Calculated properties

## Hf3MoSe6 (R-3)
HSE06 hybrid DFT results
maximum spin magnetic moment on a single atom: 1.695 μ_B

## Pb2CoTeO6 (R-3), +3.6% axial strain along [0001] at fixed cross-section
HSE06 hybrid DFT results
maximum spin magnetic moment on a single atom: 2.758 μ_B
ΔE vs. the undeformed cell: 10.29 meV atom⁻¹
applied uniaxial stress (σ > 0 for tension): 6.873 GPa
measured: unstrained Pb2CoTeO6 (monoclinic ordered double perovskite, P21/c): ordered moment 2.43 μB (for Co, 5 K, neutron powder diffraction)